Within BEEF-vdW, NiPdTi2Si4 (#6) (-1.2% uniaxial strain along [010]) is found to have a volume of 13.9 Å³/atom.
Within DFT-PBEsol, MoCrBaO6 (#8) is found to have a volume of 18.4 Å³/atom.
Within DFT-PBEsol, CF-type Al2CaO4 (-3% biaxial strain in the (001) plane) is found to have a volume of 9.0 Å³/atom. Measurements on unstrained Al2CaO4 (P21/c) find a volume of 12.73 Å³/atom (diffraction).
Within DFT-PBEsol, GeSi3C3Sn (#156) (-1% uniaxial strain along [0001]) is found to have a volume of 13.9 Å³/atom.